First-principles data

| crystal | symmetry | case | functional | remark | result | observed |
|---|---|---|---|---|---|---|
| lanthanum scandium aluminum nitride (LaScAl2N4) | R-3m | - | GGA-PBEsol | - | mass per unit volume 5.475 g/cc; mean nearest-neighbor separation 2.182 Å; cell length a 3.153 Å; cell parameter along the c axis 31.05 Å; mean bond length between the La site and its 6 nearest neighbours 2.477 Å | - |
| gamma-N4Si3 | - | at 16 gigapascals | GFN1-xTB (tight binding) | - | atomic volume 8.5 A^3/atom | N4Si3 (P63/m) at ambient pressure: volume 10.39 Å³/atom (150 K, diffraction) |
| intermetallic Mn3Ni3Sn2 | Pm | under uniaxial strain of -1.2% in the [100] direction | r²SCAN | - | computed bandgap 0.00 eV | - |
| BaGeMoO6 | P312 | - | GGA-PBE | doubtful | directional harmonic mean hole mass ⟨1/m_h*⟩⁻¹ 2.652 m_e | - |
| N2SiZn | R3m | under biaxial strain of -2% in the (0001) plane | GGA-PBE | doubtful | one-third of the trace of the high-frequency dielectric tensor 5.955 | - |
| MgAg2SiS4 | P1 | - | optB88-vdW | - | average electron effective mass 0.22 m_e | - |
| GeO8SiSn2 | I-4 | - | MACE-MPA-0+D3(BJ) (machine-learned potential) | - | elastic modulus C44 36.40 GPa; VRH Poisson's ratio 0.373; polycrystalline longitudinal elastic wave velocity v_l 6.759 km/s; speed of sound (shear waves, polycrystal) 3.045 km/s; elastic-constant Debye temperature T_D 471.1 K | - |
| indium gallium aluminum arsenide (In2GaAlAs4) | R3m | - | GFN1-xTB (tight binding) | - | atomic volume 24.6 A^3/atom | - |
| cubic perovskite CaMoO3 | Pm-3m | - | vdW-DF | - | atomic volume 12.8 A^3/atom | CaMoO3 (Pnma): volume 11.84 Å³/atom (diffraction) |
| ruthenium cobalt nickel silicide (RuCoNi2Si8) | P2/m | at 7.5 gigapascals | r²SCAN | - | computed bandgap 0.00 eV | - |
| ilmenite-type MnSnO3 | R-3 | at 12 GPa | SevenNet-0 (machine-learned potential) | - | atomic volume 11.6 A^3/atom | MnSnO3 (R-3) at ambient pressure: volume 12.02 Å³/atom (diffraction) |
| tantalum niobium selenide (TaNb3Se6) | Pm | under biaxial strain of +2% in the (001) plane | GGA-PBEsol | - | density of states within about 0.2 eV of the Fermi energy 0.452 states/eV per atom; strain energy 6.658 meV per atom; mean biaxial stress (tension positive) 2.793 GPa | - |